Sn4Te5 [I4/m] was studied in DFT-PBEsol, where its D_calc equals 6.501 g cm⁻³, its mean NN distance equals 2.998 angstrom, its a equals 9.610 angstrom, its unit cell dimension c equals 6.156 angstrom and its mean distance between the Te site and its first-shell neighbors equals 3.072 angstrom.
Within DFT-r2SCAN, CsIrS2 [R3m] is found to have a D_calc of 7.170 g cm⁻³, a mean NN distance of 2.652 angstrom, an a of 3.748 angstrom, a unit cell dimension c of 22.23 angstrom and a Cs-site bond length averaged over the 16 nearest neighbours of 3.705 angstrom.
Within DFT-r2SCAN, NbRu3 [I4/mmm] is found to have a D_calc of 11.30 g cm⁻³, a mean NN distance of 2.730 angstrom, an a of 3.860 angstrom, a unit cell dimension c of 7.815 angstrom and a Ru-site bond length averaged over the 12 nearest neighbours of 2.741 angstrom.
the Al-Ni-Cu compound AlNiCu₂ [#25] was studied in DFT-r2SCAN, where its D_calc equals 7.554 g cm⁻³, its mean NN distance equals 2.466 angstrom, its a equals 2.709 angstrom, its b lattice parameter equals 3.262 angstrom, its unit cell dimension c equals 5.292 angstrom and its Al-site bond length averaged over the 12 nearest neighbours equals 2.563 angstrom.
Within DFT-PBEsol, BaGeP2Se8 [C2/m] is found to have a D_calc of 5.051 g cm⁻³, a mean NN distance of 2.371 angstrom, an a of 10.50 angstrom, a b lattice parameter of 6.837 angstrom, a unit cell dimension c of 9.110 angstrom and a conventional unit cell angle β of 114.7 deg.
indium bismuth arsenide (In₂BiAs) [#122] was studied in DFT-r2SCAN, where its D_calc equals 6.434 g cm⁻³, its mean NN distance equals 2.728 angstrom, its a equals 6.443 angstrom, its unit cell dimension c equals 12.77 angstrom and its Bi-site bond length averaged over the 4 nearest neighbours equals 2.904 angstrom.
Within DFT-r2SCAN, the Ti-Ru-Al compound TiRu₂Al₃ [#6] is found to have a D_calc of 6.243 g cm⁻³, a mean NN distance of 2.529 angstrom, an a of 4.327 angstrom, a b lattice parameter of 3.103 angstrom, a unit cell dimension c of 6.799 angstrom and a conventional unit cell angle β of 105.4 deg.
Within DFT-r2SCAN, hafnium niobium tantalum carbide (HfNb₂TaC₄) [#47] is found to have a D_calc of 10.72 g cm⁻³, a mean NN distance of 2.241 angstrom, an a of 3.186 angstrom, a b lattice parameter of 4.519 angstrom, a unit cell dimension c of 6.382 angstrom and a Hf-site bond length averaged over the 6 nearest neighbours of 2.274 angstrom.
cesium hafnium nitride (CsHf₂N₃) [#164] was studied in DFT-r2SCAN, where its D_calc equals 9.687 g cm⁻³, its mean NN distance equals 2.332 angstrom, its a equals 3.299 angstrom, its unit cell dimension c equals 9.675 angstrom and its Cs-site bond length averaged over the 6 nearest neighbours equals 3.140 angstrom.
sodium lithium oxide (Na₅LiO₆) [#8] was studied in DFT-r2SCAN, where its D_calc equals 2.420 g cm⁻³, its mean NN distance equals 1.865 angstrom, its a equals 6.250 angstrom, its b lattice parameter equals 12.22 angstrom, its unit cell dimension c equals 4.330 angstrom and its conventional unit cell angle β equals 115.3 deg.
CuPt-ordered In₀.₅Ga₀.₅P [#160] was studied in DFT-r2SCAN, where its D_calc equals 4.458 g cm⁻³, its mean NN distance equals 2.409 angstrom, its a equals 4.013 angstrom, its unit cell dimension c equals 19.75 angstrom and its shortest Ga nearest-neighbor distance equals 2.352 angstrom.
Within DFT-HSE06, HgCs₂SiSe₄ [#121] is found to have a D_calc of 5.064 g cm⁻³, a mean NN distance of 2.662 angstrom, an a of 8.684 angstrom, a unit cell dimension c of 7.048 angstrom and a Cs-site bond length averaged over the 14 nearest neighbours of 3.902 angstrom.
Within DFT-r2SCAN, ordered Hf₀.₅Zr₀.₅Ge [#6] is found to have a D_calc of 9.343 g cm⁻³, a mean NN distance of 2.672 angstrom, an average nearest-neighbor distance around Zr (CN = 7) of 2.821 angstrom and an average nearest-neighbor distance around Hf (CN = 7) of 2.821 angstrom.
Within DFT-r2SCAN, zinc-blende BP [F-43m] (-1% uniaxial strain along [110]) is found to have a D_calc of 3.005 g cm⁻³, a mean NN distance of 1.953 angstrom, a d_min(P–first shell) of 1.953 angstrom, a longest P bond length in the first coordination shell of 1.962 angstrom and an average lateral strain of 0.104 %. Measurements on unstrained BP (sphalerite, F-43m) find a density of 2.97 g/cm³ (theoretical (X-ray) density).
Within DFT-r2SCAN, M'-LuTaO4 [P2/c] is found to have a D_calc of 9.718 g cm⁻³, a mean NN distance of 1.972 angstrom, an a of 5.068 angstrom, a b lattice parameter of 5.422 angstrom, a unit cell dimension c of 5.252 angstrom and a conventional unit cell angle β of 96.15 deg. As measured, it has a = 5.237, b = 5.424, c = 5.058 Å (M'-type fergusonite, P2/a, ceramic, P2/a setting, powder XRD, on the paper's own axes). As measured, LuTaO4 (phase not stated) has a density of 9.75 g/cm³.
Within DFT-r2SCAN, MgCuAgSiTe₄ [#82] is found to have a D_calc of 5.174 g cm⁻³, a mean NN distance of 2.614 angstrom, an a of 6.250 angstrom, a unit cell dimension c of 12.06 angstrom and a Mg-site bond length averaged over the 4 nearest neighbours of 2.836 angstrom.
Within DFT-r2SCAN, the Nb-Pt-Cu compound NbPtCu₄ [#216] (-0.8% biaxial strain in the (110) plane) is found to have a D_calc of 11.78 g cm⁻³, a mean NN distance of 2.507 angstrom, a d_min(Pt–first shell) of 2.779 angstrom, a longest Pt bond length in the first coordination shell of 2.935 angstrom and a strain perpendicular to the (110) plane of 0.715 %.
SbNbO₄ [#36] was studied in DFT-HSE06, where its D_calc equals 5.526 g cm⁻³, its mean NN distance equals 1.938 angstrom, its a equals 3.912 angstrom, its b lattice parameter equals 14.70 angstrom, its unit cell dimension c equals 5.823 angstrom and its average nearest-neighbor distance around Sb (CN = 7) equals 2.521 angstrom. Measurements on SbNbO4 (stibiocolumbite, Pna21) find a density of 5.68 g/cm³ (calculated from unit cell, X-ray).
the Ti-Ni-Pt compound TiNi₃Pt [#8] was studied in DFT-r2SCAN, where its D_calc equals 11.27 g cm⁻³, its mean NN distance equals 2.510 angstrom, its a equals 8.194 angstrom, its b lattice parameter equals 3.659 angstrom, its unit cell dimension c equals 5.786 angstrom and its conventional unit cell angle β equals 134.6 deg.
the Nb-Ga compound Nb₂Ga [#139] was studied in DFT-r2SCAN, where its D_calc equals 8.252 g cm⁻³, its mean NN distance equals 2.822 angstrom, its a equals 3.438 angstrom, its unit cell dimension c equals 8.700 angstrom and its Ga-site bond length averaged over the 10 nearest neighbours equals 2.841 angstrom.
ordered SrCaMgSbAs₀.₅P₀.₅ [#8] was studied in DFT-HSE06, where its D_calc equals 3.780 g cm⁻³, its mean NN distance equals 2.883 angstrom, its a equals 17.59 angstrom, its b lattice parameter equals 4.527 angstrom, its unit cell dimension c equals 7.212 angstrom and its conventional unit cell angle β equals 90.96 deg.
titanium nickel germanide (TiNiGe) [#129] was studied in DFT-r2SCAN, where its D_calc equals 7.123 g cm⁻³, its mean NN distance equals 2.488 angstrom, its a equals 3.664 angstrom, its unit cell dimension c equals 6.222 angstrom and its Ti-site bond length averaged over the 9 nearest neighbours equals 2.670 angstrom. Measurements on TiNiGe (NiTiSi type, Pnma) find a density of 7.11 g/cm³ (293 K, X-ray density, X-ray diffraction).
the Nb-Mo-Al compound Nb₂MoAl₉ [#69] was studied in DFT-r2SCAN, where its D_calc equals 4.698 g cm⁻³, its mean NN distance equals 2.688 angstrom, its a equals 5.398 angstrom, its b lattice parameter equals 8.483 angstrom, its unit cell dimension c equals 16.20 angstrom and its average nearest-neighbor distance around Nb (CN = 12) equals 2.804 angstrom.
Na₂KH₂F [#38] was studied in DFT-r2SCAN, where its D_calc equals 1.837 g cm⁻³, its mean NN distance equals 2.350 angstrom, its a equals 5.069 angstrom, its b lattice parameter equals 5.108 angstrom, its unit cell dimension c equals 14.82 angstrom and its average nearest-neighbor distance around K (CN = 6) equals 2.586 angstrom.
Within DFT-PBEsol, ordered CdCuSi₀.₅Ge₀.₅ [#187] is found to have a D_calc of 7.451 g cm⁻³, a mean NN distance of 2.551 angstrom, an a of 4.115 angstrom and a Cd-site bond length averaged over the 12 nearest neighbours of 2.933 angstrom.
Within DFT-r2SCAN, Zr₃TaC₂N₂ [#65] is found to have a D_calc of 8.735 g cm⁻³, a mean NN distance of 2.270 angstrom, an a of 6.479 angstrom, a b lattice parameter of 9.197 angstrom, a unit cell dimension c of 3.233 angstrom and a Ta-site bond length averaged over the 6 nearest neighbours of 2.248 angstrom.
calcium carbide (Ca₂C₃) [#12] was studied in DFT-r2SCAN, where its D_calc equals 2.648 g cm⁻³, its mean NN distance equals 1.803 angstrom, its a equals 5.382 angstrom, its b lattice parameter equals 5.281 angstrom, its unit cell dimension c equals 5.293 angstrom and its conventional unit cell angle β equals 104.4 deg.
SnAgCuSrSSe₃ [#1] was studied in DFT-r2SCAN, where its D_calc equals 5.290 g cm⁻³, its mean NN distance equals 2.511 angstrom, its a equals 6.436 angstrom, its b lattice parameter equals 6.436 angstrom, its unit cell dimension c equals 6.441 angstrom and its Sn-site bond length averaged over the 4 nearest neighbours equals 2.514 angstrom.
HfTi2Rh3Ni2B [Amm2] was studied in DFT-r2SCAN, where its D_calc equals 9.976 g cm⁻³, its mean NN distance equals 2.380 angstrom, its a equals 2.964 angstrom, its b lattice parameter equals 11.78 angstrom, its unit cell dimension c equals 6.784 angstrom and its average nearest-neighbor distance around Hf (CN = 13) equals 2.774 angstrom.
Ag₂Na₃F₄Br [#8] was studied in DFT-r2SCAN, where its D_calc equals 4.570 g cm⁻³, its mean NN distance equals 2.274 angstrom, its a equals 10.93 angstrom, its b lattice parameter equals 5.200 angstrom, its unit cell dimension c equals 7.774 angstrom and its conventional unit cell angle β equals 133.6 deg.
Within DFT-r2SCAN, Hf3CuZn2 [P4/mmm] is found to have a D_calc of 11.65 g cm⁻³, a mean NN distance of 2.817 angstrom, an a of 3.249 angstrom, a unit cell dimension c of 9.850 angstrom and a Hf-site bond length averaged over the 12 nearest neighbours of 2.962 angstrom.
Within DFT-r2SCAN, InLiRb₂Br₂Cl₄ [#2] is found to have a D_calc of 3.388 g cm⁻³, a mean NN distance of 2.723 angstrom, an a of 6.406 angstrom, a b lattice parameter of 7.255 angstrom, a unit cell dimension c of 7.284 angstrom and a Rb-site bond length averaged over the 6 nearest neighbours of 3.545 angstrom.